Simulation summary

Within DFT (LDA), rhombohedral calcium hexafluoroplumbate(IV) (CaPbF6) in R-3 (remark: doubtful: it relaxed to a cell whose proportions differ from the given one's by over 8%) is found to have a formation energy of -2.84 eV/atom.

tetragonal bismuth oxyselenide (Bi2O2Se) in I4/mmm (+1.5% shear strain between [001] and [110]) was studied in AM05, where its energy relative to the unstrained cell equals 0.228 meV/atom and its shear stress equals 0.266 GPa.

Within vdW-DF-cx, orthorhombic silicon(IV) oxide (SiO2) in Ibam is found to have a volume of 12.2 Å³/atom. In experiments on SiO2 (P3221), the volume is 12.56 Å³/atom (diffraction).

Within DFT (r2SCAN), InGa2Al2Sb5 in I-4m2 is found to have a theoretical smallest direct gap of 0.655 eV.

triclinic CuHg2InS3Te in P1 was studied in MACE-MPA-0 (machine-learned potential), where its bulk modulus equals 46 GPa.

Within DFT-PBEsol, tetragonal Rh2RuZn in P4/mmm is found to have a resistivity times mean free path, ρλ (mean over directions) of 8.303 10⁻¹⁶ Ω m², a resistivity times mean free path, ρλ (in the basal plane) of 7.130 10⁻¹⁶ Ω m², a resistivity times mean free path, ρλ (along c) of 12.37 10⁻¹⁶ Ω m², a Poisson's ratio (Hill average) of 0.269, a longitudinal speed of sound in a polycrystal of 6.053 km/s and a transverse speed of sound in a polycrystal of 3.405 km/s.

monoclinic FMgSe in C2/m was studied in DFT (r2SCAN) (remark: without LO-TO splitting), where its highest zone-center phonon frequency equals 436 cm-1.

Within SCAN+rVV10, NaLi2O9 in Imm2 is found to have a density of states within about 0.4 eV of the Fermi level of 0.237 states/eV per atom.

Within rVV10, orthorhombic sulfurous anhydride (SO2) in P212121 (at 2 GPa) is found to have a theoretical smallest direct gap of 2.591 eV.

Ba2Pb3SnS6 in C2 was studied in TASK, where its theoretical band gap equals 2.17 eV.

Sc2GaN3 in Pmmm was studied in PET-OMat-S (machine-learned potential), where its formation energy equals -1.28 eV/atom.

Within DFT-PBEsol, monoclinic AlVZn2 in C2/m is found to have a density of states within about 0.4 eV of the Fermi level of 0.407 states/eV per atom and a highest zone-centre vibration of the computed cell of 351.6 cm⁻¹.

tetragonal MgNiP in I4/mmm was studied in DFT-PBEsol, where its elastic constant C33 equals 208.0 GPa, its elastic constant C44 equals 55.67 GPa, its Drude plasma energy (mean over directions) equals 4.116 eV, its Drude plasma energy (in the basal plane) equals 4.597 eV, its Drude plasma energy (along c) equals 2.924 eV and its resistivity times mean free path, ρλ (mean over directions) equals 18.57 10⁻¹⁶ Ω m².

Ga3Al2AsP4 in Imm2 was studied in DFT (LDA) (remark: doubtful: it includes the strain energy of another functional's geometry), where its formation energy equals -0.46 eV/atom.

Within DFT (LDA), tetragonal C4NbTi4 in I4/m is found to have a density of states within about 0.2 eV of the Fermi level of 0.432 states/eV per atom.

Within r²SCAN0, monoclinic Cs2Li2O4Th in C2/m (on the lattice of Rb2Li2ThO4) is found to have a theoretical band gap of 5.01 eV.

cubic AgNi4Zr in F-43m (+2.4% biaxial strain in the (001) plane) was studied in DFT-PBEsol, where its volume equals 13.1 Å³/atom.

orthorhombic MgSi in Pnma was studied in optB86b-vdW, where its volume equals 18.9 Å³/atom.

Within PET-OMat-S (machine-learned potential), In4GaP3Bi2 in Imm2 is found to have a formation energy of -0.07 eV/atom.

Within GAM, trigonal La2O3Y in P-3m1 (+1.2% biaxial strain in the (0001) plane) is found to have a density of states within about 0.2 eV of the Fermi level of 0.578 states/eV per atom, an energy relative to the unstrained cell of 1.625 meV/atom and a mean in-plane stress, positive in tension of 2.080 GPa.

Within DFT-PBEsol, tetragonal ordered NbW0.5Mo0.5 in P4mm is found to have a resistivity times mean free path, ρλ (mean over directions) of 6.948 10⁻¹⁶ Ω m², a resistivity times mean free path, ρλ (in the basal plane) of 6.656 10⁻¹⁶ Ω m², a resistivity times mean free path, ρλ (along c) of 7.617 10⁻¹⁶ Ω m², a Poisson's ratio (Hill average) of 0.330, a longitudinal speed of sound in a polycrystal of 5.521 km/s and a transverse speed of sound in a polycrystal of 2.780 km/s.

Within DFT-PBEsol, rhombohedral F6IrSr in R-3 is found to have a mean distance to the nearest neighbour of 1.996 Å.

Within DFT-PBEsol, V6Mo3W in Amm2 is found to have a longitudinal speed of sound in a polycrystal of 5.704 km/s, a transverse speed of sound in a polycrystal of 2.365 km/s and an elastic Debye temperature of 331.9 K.

orthorhombic As3SY4 in Cmmm was studied in HISS, where its volume equals 23.6 Å³/atom.

Within MACE-MPA-0 (machine-learned potential), Nb4AlSiC2 in P-6m2 is found to have a lowest optical phonon at the zone centre (negative if imaginary) of 82.09 cm⁻¹.

tetragonal C2SiTi in P-4m2 was studied in DFT-PBEsol (remark: without LO-TO splitting), where its highest zone-center phonon frequency equals 762 cm-1.

Within DFT (LDA), tetragonal BGa3P4 in P-4m2 (+0.75% biaxial strain in the (001) plane) is found to have a lowest optical phonon at the zone centre (negative if imaginary) of 85.23 cm⁻¹.

Within DFT (LDA), trigonal In3Pd2 in P-3m1 is found to have a density of states within about 0.2 eV of the Fermi level of 0.309 states/eV per atom.

orthorhombic GeMg3O in Imma was studied in DFT (r2SCAN), where its formation energy equals -1.20 eV/atom.

Ga6PAs3Sb2 in P-4m2 was studied in DFT-PBEsol, where its lowest optical phonon at the zone centre (negative if imaginary) equals 44.59 cm⁻¹, its mean lattice thermal conductivity at 300 K equals 18.09 W/(m K), its lattice thermal conductivity across the c axis at 300 K equals 20.27 W/(m K), its lattice thermal conductivity along the c axis at 300 K equals 13.74 W/(m K) and its mean lattice thermal conductivity at 300 K with a single isotope of each element equals 18.41 W/(m K).

Within hybrid DFT (HSE06), orthorhombic Cu2MnS2Se2Ti in Fmm2 (remark: not the ground state) is found to have a net magnetic moment of 0.62 μB/atom.

ilmenite-type calcium metastannate (+1% biaxial strain in the (0001) plane) was studied in DFT (r2SCAN), where its theoretical band gap equals 3.63 eV. Measurements on unstrained CaSnO3 (R-3) find a band gap of 4.4 eV (powder, optical absorption).